Formula	Symmetry	Case	Theory	Remark	Result	expt.
cubic KAgO	F-43m, No. 216	-	r2SCAN meta-GGA	-	mean atomic volume 18.2 A^3/atom	KAgO (I-4m2): volume = 22.34 Å³/atom (diffraction)
rock-salt BaSe	Fm-3m	+3.6% uniaxial strain along [111]	AM05	-	calculated direct band gap 2.122 eV	unstrained BaSe (NaCl type, Fm-3m): smallest direct gap = 3.66 eV (single crystal, 2 K, direct gap at X point)
monoclinic Sn3S4Se2	Cm, No. 8	(001) biaxial strain, ε = -1.5%	DFT-LDA	doubtful	CBM effective mass 0.32 m_e	-
trigonal Bi2SbS3	P-3m1, No. 164	-	PET-OMat-S (machine-learned potential)	-	mean atomic volume 24.7 A^3/atom	-